Calculated properties

Q: What does HSE06+D3(BJ) give for InHBrI in R3m, rhombohedral (on the lattice of YHBrI)?
A: The lowest zone-centre optic mode frequency (negative when imaginary) is -86.01 cm-1.

Q: What does LAK give for PdTaTi2 in P4/mmm, tetragonal?
A: The volume per atom is 17 Å^3/atom.

Task: estimate the PBEsol result for 3R β-CuCNS in R3m, rhombohedral (+1% uniaxial strain along [11-20]).
Answer: lowest zone-centre optic mode frequency (negative when imaginary) 128.0 cm-1, mean clamped-ion dielectric constant 5.035 and n∞ (orientational average) 2.244

Task: estimate the r²SCAN result for IrNbTaHf in F-43m, cubic.
Answer: density ρ 15.51 g cm⁻³, average distance from each atom to its closest neighbor 2.819 Å, lattice parameter a 6.511 Å and ⟨dNN⟩ (Hf site, 8-fold coordination) 2.819 Å

Task: estimate the r²SCAN result for LGSe in P-4m2, tetragonal.
Answer: volume per atom 23 Å^3/atom
In the lab, LiGaSe2 (Pna21) shows a volume of 22.98 Å³/atom (diffraction).

Task: estimate the LAK result for ordered AlP0.2Sb0.8 in I-4, tetragonal.
Answer: volume per atom 28 Å^3/atom

Task: estimate the r²SCAN result for GaBa in R-3m, rhombohedral (+3% uniaxial strain along [11-20], other dimensions held).
Answer: elastic strain energy 5.814 meV/atom and σ_uniaxial (tensile > 0) 1.582 GPa

Task: estimate the r²SCAN result for CsBrF2 in Pnnm, orthorhombic (at 6 GPa).
Answer: volume per atom 21 Å^3/atom

Task: estimate the AM05 result for Lu2OSeF2 in R-3m, rhombohedral (-1% biaxial strain in the (11-20) plane).
Answer: calculated min. direct gap 2.900 eV

Q: What does GAM give for Pb4SrS5 in Immm, orthorhombic?
A: The volume per atom is 29 Å^3/atom.

Task: estimate the HSE06 result for CuZrHf in P4/mmm, tetragonal.
Answer: formation energy from the elements -0.1 eV/atom

Q: What does B3LYP give for ZrSi2C3 in Imm2, orthorhombic?
A: The calculated min. direct gap is 1.722 eV.